{"formula": "SrGeMoO₆", "sg": "#149", "xc": "PBE", "formation energy [eV/atom]": -2.13}
{"formula": "dilithium carbonate", "sg": "#12", "xc": "r2SCAN+D3(BJ)", "remark": "doubtful: it includes the strain energy of another functional's geometry", "formation energy [eV/atom]": -1.95, "experiment": "Li2CO3 (C2/c): formation enthalpy = -1215.9 kJ/mol (298 K)"}
{"formula": "alpha-calcium digermanide", "xc": "SevenNet-0 (machine-learned potential)", "formation energy [eV/atom]": -0.49}
{"formula": "HgSnN2", "sg": "P3m1", "xc": "LDA", "remark": "doubtful: it includes the strain energy of another functional's geometry", "formation energy [eV/atom]": 0.44}
{"formula": "Sn3SeTe2", "sg": "P-3m1", "xc": "PBEsol", "formation energy [eV/atom]": -0.33}
{"formula": "Li2SeO4", "sg": "P21/c", "xc": "r2SCAN", "formation energy [eV/atom]": -1.56, "experiment": "Li2SeO4 (R-3): formation enthalpy = -1127.7 kJ/mol (single crystal, 298.15 K, solution calorimetry)"}
{"formula": "In₃Ga₂AlN₆", "sg": "#8", "xc": "PBEsol+D3(BJ)", "remark": "doubtful: it includes the strain energy of another functional's geometry", "formation energy [eV/atom]": -0.47}
{"formula": "Li2GaPTe", "sg": "P4/mmm", "xc": "PET-OMAD-S (machine-learned potential)", "formation energy [eV/atom]": -0.47}
{"formula": "tetragonal sodium tantalum oxide", "xc": "PBE", "formation energy [eV/atom]": -2.63, "experiment": "NaTaO3 (orthorhombic perovskite, Pnma): formation enthalpy = -1378 kJ/mol (powder, 298 K, oxide melt solution calorimetry with thermochemical cycle)"}
{"formula": "CdZn₅O₆", "sg": "#156", "xc": "r2SCAN", "formation energy [eV/atom]": -1.53}
{"formula": "Hf₂N₂ClBr", "sg": "#160", "xc": "PET-OMat-S+D3(BJ) (machine-learned potential)", "formation energy [eV/atom]": -2.02}
{"formula": "TaTi₃Si₄", "sg": "#47", "xc": "PET-OMAD-S (machine-learned potential)", "formation energy [eV/atom]": -0.54}